Simulation summary

crystal  space group  case  theory  atomic volume [Å³/atom]  measured
gamma-CuBr  F-43m  -1% biaxial strain in the (111) plane  GFN1-xTB (tight binding)  24.3  unstrained CuBr (F-43m): volume 23.09 Å³/atom (diffraction)